DFT results

formula; symmetry; system; method; remark; result; experiment
CaFeO2Cl; C2/m, #12; -; r2SCAN; not the ground state; net magnetization 1.00 μB per atom; -
ordered Cd0.5Zn0.5SiAs2; I-4, #82; -; HSE06; -; electron effective mass m* 0.10 m0; -
Co3Si; Fm-3m, #225; Si-site Al, 1 in every 8 substituted; HSE06; -; energy of substitution -2.07 eV; -
Zr5AlPb2(101) slab; I4/mcm, #140; 9.9 Å thick; HSEsol; doubtful: it includes the strain energy of another functional's geometry; E_surf 1.75 J/m2; -
Sc3Co2Ga; P4/mmm; Mn substituting for Co, 1 in 8; r2SCAN; doubtful: it includes the strain energy of another functional's geometry; energy of substitution 1.39 eV; -
Bi2O2Se; C2/c, #15; -; vdW-DF3-opt1; -; theoretical energy band gap 1.22 eV; -
V2O5; P21/c, #14; -; rVV10; -; volume 14.6 A^3/atom; V2O5 (Pmmn): volume = 12.65 Å³/atom (diffraction)
ordered Mg0.25Cd0.25Zn0.5O; Pmm2, #25; neutral Mg vacancy, 32-atom supercell; PBEsol; -; "theoretical max. energy gap near E_F 0.757 eV; theoretical energy gap between occupied and unoccupied states 0.000 eV"; -